Computed values

With r²SCAN+U+rVV10, we obtain for MnNbI6 in #58 a crystallographic density D_x of 5.14 g/cm³ and an energy above the convex hull of competing phases of 29 meV atom⁻¹.
Calculations on NaHSe in #40 with r²SCAN yield a calculated band-gap energy of 3.14 eV.
Calculations on ZrMo2O8 in #12 with G₀W₀@r²SCAN yield a minimum over k of E_c(k) − E_v(k) in r2SCAN-based G0W0 of 5.00 eV and a minimum direct gap minus fundamental gap from G0W0 on top of r2SCAN of 0.20 eV.
Calculations on EuHO in P4/nmm with the free ion's multiplets yield an effective paramagnetic moment μ_eff of the isolated f-electron ion at 300 K of 3.1 μB.
With r²SCAN, we obtain for AgBiO3 in #148 an atomic volume of 14.7 Å3/atom. When AgBiO3 (R-3) is measured, the volume is 14.81 Å³/atom (diffraction).
With r²SCAN, we obtain for NaSiBO4 in #29 an E_f of -2.72 eV atom⁻¹.
With r²SCAN, we obtain for Ba2Mg15Pd2 in #166 an atomic volume of 24.8 Å3/atom.
With r²SCAN, we obtain for LiBeNbO3 in #156 (NSP calculation) an E_f of -2.63 eV atom⁻¹.